Calculated properties

PBEsol predicts that Zr2Ta2C3 (space group C2/m) has a density of states within about 0.2 eV of the Fermi level of 0.289 states/eV per atom.
PBEsol predicts that Fe₃CoPdIr (space group P3m1) has a density of states within about 0.2 eV of the Fermi level of 1.113 states/eV per atom, a spin polarisation near the Fermi level of -0.56 %, a largest spin moment on one atom of 2.669 μB, an orbital moment of the most magnetic element of 0.099 μB, a shear modulus (Hill average) of 33.99 GPa and a Young's modulus (Hill average) of 96.46 GPa.
optB88-vdW predicts that W₃MoSe₆Te₂ (space group Pmm2) (sheared by +2.25% between the [010] and [001] axes) has a hole mass (harmonic mean over directions) of 0.631 m_e.
r2SCAN predicts that NaAuO2 (space group Cmcm) (+3% uniaxial strain along [010], other dimensions held) (remark: doubtful) has a hole mass (harmonic mean over directions) of 2.110 m_e.
HSE06 gives AgGaS₂ (space group R3̄m) a volume of 20.6 Å³/atom. Experiment gives AgGaS2 (I-42d) a volume of 21.30 Å³/atom (diffraction).
rev-vdW-DF2 predicts that AlS (space group P3̄m1) has a bulk modulus of 34 GPa.
LDA gives ZrPdAuIn (space group F4̄3m) ((111) biaxial strain, ε = +2%) a density of states within about 0.2 eV of the Fermi level of 0.466 states/eV per atom and a mean Fermi velocity of 5.644 10⁵ m/s.
PBEsol gives L12-ordered CrPt₃ ((110) biaxial strain, ε = -1.5%) a density of 18.69 g/cm³, a mean distance to the nearest neighbour of 2.688 Å, a shortest distance from Pt to its first shell of neighbours of 2.688 Å, a longest distance from Pt to its first shell of neighbours of 2.770 Å and a strain normal to the (110) plane of 1.472 %.
HSE06 predicts that Mg2Zn3S2Se3 (space group Imm2) (+2% biaxial strain in the (010) plane) has an electron effective mass of 0.18 m_e.
vdW-DF-C09 gives LiTaRhTl (space group F-43m) a calculated smallest direct gap of 1.252 eV.
PBEsol gives Bi₅SnS₅ (space group C2/m) a volume of 27.2 Å³/atom.
PET-OMAD-S+D3(BJ) (machine-learned potential) gives MgZn₅S₃Te₃ (space group P3m1) (-0.75% strain applied along the [112̄0] axis) a volume of 23.2 Å³/atom.
PBEsol gives Hf₃Zr₃RuBi₂ (space group P6̄2m) a formation energy of -0.41 eV/atom.
PBEsol predicts that InSe (space group I4/mmm) has a formation energy of -0.46 eV/atom. Measurements on InSe (phase not stated) find a formation enthalpy of -120 kJ/mol.
PET-OMat-S (machine-learned potential) predicts that CdZnHfSe₄ (space group I4̄) has a shear modulus (Hill average) of 12.16 GPa, a Young's modulus (Hill average) of 30.98 GPa, an elastic constant C11 of 33.61 GPa, an elastic constant C12 of 16.14 GPa, an elastic constant C13 of 18.10 GPa and an elastic constant C33 of 34.36 GPa.
PBEsol predicts that V₂AgO₆ (space group P1̄) has a lattice constant a of 3.614 Å, a lattice constant b of 5.112 Å, a lattice constant c of 6.908 Å, a density of 4.253 g/cm³ and a mean distance to the nearest neighbour of 1.758 Å.